DFT results

compound	space group	case	theory	remark	result	expt.
monoclinic Ti<sub>4</sub>Ni<sub>4</sub>GeSi<sub>3</sub>	Pm	-	PBE	-	density of states within about 0.4 eV of the Fermi level 0.532 states/eV per atom	-
hexagonal Zr<sub>2</sub>Al<sub>3</sub>C<sub>4</sub>	P6<sub>3</sub>/mmc	-	vdW-DF-cx	-	density of states within about 0.4 eV of the Fermi level 0.113 states/eV per atom	-
trigonal WTiRh<sub>3</sub>Al<sub>7</sub>	P312	-	PBE	-	density of states within about 0.4 eV of the Fermi level 0.726 states/eV per atom	-
Au	Fm-3m	-	PBE	-	density of states within about 0.4 eV of the Fermi level 0.282 states/eV per atom; highest zone-centre vibration of the computed cell 134.7 cm⁻¹	-
cubic Si<sub>3</sub>P<sub>4</sub>	I-43d	-	LDA	doubtful	density of states within about 0.4 eV of the Fermi level 0.281 states/eV per atom	-
rhombohedral PtNi<sub>3</sub>	R-3m	spin polarization neglected	LDA	doubtful	density of states within about 0.4 eV of the Fermi level 2.009 states/eV per atom	-
HfTi2VO8	P-4m2	-	LAK	-	density of states within about 0.4 eV of the Fermi level 0.234 states/eV per atom; spin polarisation near the Fermi level 99.32 %; largest spin moment on one atom 1.038 μB	-
monoclinic RuIr<sub>3</sub>O<sub>8</sub>	C2/m	+4.5% shear deformation between [001] and [100]	r2SCAN	-	density of states within about 0.4 eV of the Fermi level 0.456 states/eV per atom; energy relative to the unstrained cell 15.10 meV/atom; shear stress 10.17 GPa	-
hexagonal KYAg<sub>10</sub>	P6/mmm	+1.6% axial strain in the [1-100] direction	PBEsol	-	density of states within about 0.4 eV of the Fermi level 0.417 states/eV per atom; energy relative to the unstrained cell 0.991 meV/atom; uniaxial stress, positive in tension 1.023 GPa	-
monoclinic ordered Si<sub>2.5</sub>Ge<sub>0.5</sub>Sb<sub>4</sub>	Pm	-	PBEsol	-	density of states within about 0.4 eV of the Fermi level 0.323 states/eV per atom	-
SnPtSe4	P-3m1	-	PBE+D3(BJ)	-	density of states within about 0.4 eV of the Fermi level 0.186 states/eV per atom	-
NbSiC2	R3m	-	PBE	-	density of states within about 0.4 eV of the Fermi level 0.414 states/eV per atom	-
hexagonal TiMo<sub>2</sub>N<sub>3</sub>	P-6m2	-	SCAN	-	density of states within about 0.4 eV of the Fermi level 0.425 states/eV per atom	-
tetragonal CuGe<sub>2</sub>Zn<sub>3</sub>O<sub>6</sub>	P4mm	-	rSCAN	doubtful	density of states within about 0.4 eV of the Fermi level 0.140 states/eV per atom	-
Al4B4N7Sb	Pmm2	-	r2SCAN+D3(BJ)	-	density of states within about 0.4 eV of the Fermi level 0.060 states/eV per atom	-
hexagonal W<sub>3</sub>NbS<sub>8</sub>	P-6m2	-	rev-vdW-DF2	-	density of states within about 0.4 eV of the Fermi level 0.187 states/eV per atom	-
Zn2Cd3Sn3O8	P4mm	at 4 GPa	r2SCAN+rVV10	-	density of states within about 0.4 eV of the Fermi level 0.197 states/eV per atom	-
monoclinic ordered Ta<sub>0.5</sub>Nb<sub>0.5</sub>W	C2/m	C2/m chemical order, 44% hetero-pairs	SCAN	-	density of states within about 0.4 eV of the Fermi level 0.652 states/eV per atom	-
α-diniobium carbide	Pnma	(001)-plane biaxial strain: +2.25%, cell clamped out of plane	LDA	-	density of states within about 0.4 eV of the Fermi level 0.494 states/eV per atom	-
Mn5Ga3Al2	C2/m	spins ferromagnetic	LDA	-	density of states within about 0.4 eV of the Fermi level 0.562 states/eV per atom; spin polarisation near the Fermi level -36.44 %; largest spin moment on one atom 2.746 μB	-
PtNi7Ge7Si	Cm	+0.8% biaxial strain in the (001) plane	PBE	-	density of states within about 0.4 eV of the Fermi level 0.317 states/eV per atom	-
monoclinic IrMnS<sub>4</sub>	P2<sub>1</sub>/c	-	PBEsol	doubtful	density of states within about 0.4 eV of the Fermi level 0.160 states/eV per atom	-
monoclinic AuAg<sub>2</sub>Cu<sub>2</sub>In<sub>7</sub>	P2	(001) biaxial strain, ε = -3%	r2SCAN+D3(BJ)	-	density of states within about 0.4 eV of the Fermi level 0.331 states/eV per atom	-
Mn	Fmmm	-	vdW-DF2	-	density of states within about 0.4 eV of the Fermi level 1.589 states/eV per atom; largest spin moment on one atom 1.533 μB	Mn (I-43m): ordered moment 1.9 μB (for Mn)
monoclinic In<sub>3</sub>Cu<sub>5</sub>O<sub>4</sub>	Pm	at a pressure of 8 GPa	LDA	-	density of states within about 0.4 eV of the Fermi level 0.208 states/eV per atom	-
pyrite-type palladium diselenide	-	(001) biaxial strain, ε = +3%	vdW-DF-cx	-	density of states within about 0.4 eV of the Fermi level 0.554 states/eV per atom	-
monoclinic ordered PtGe<sub>0.375</sub>Si<sub>0.625</sub>	Pm	-	PBEsol	-	density of states within about 0.4 eV of the Fermi level 0.279 states/eV per atom	-
GeSi3C3Sn	Pm	-0.75% uniaxial strain along [001]	PW91	-	density of states within about 0.4 eV of the Fermi level 0.077 states/eV per atom	-
cubic TiVC<sub>2</sub>	Fd-3m	-	r2SCAN	-	density of states within about 0.4 eV of the Fermi level 0.394 states/eV per atom	-
AuCuSn2	Imm2	+2% biaxial strain in the (010) plane, other dimensions held	rev-vdW-DF2	-	density of states within about 0.4 eV of the Fermi level 0.360 states/eV per atom	-
Ge2BiSb3Te8	R3m	+1% biaxial strain in the (0001) plane, other dimensions held	PBE	-	density of states within about 0.4 eV of the Fermi level 0.405 states/eV per atom; energy relative to the unstrained cell 1.654 meV/atom; mean in-plane stress, positive in tension 0.882 GPa	-
Ta5N6	P63/mcm	-	LDA	doubtful	density of states within about 0.4 eV of the Fermi level 0.276 states/eV per atom	-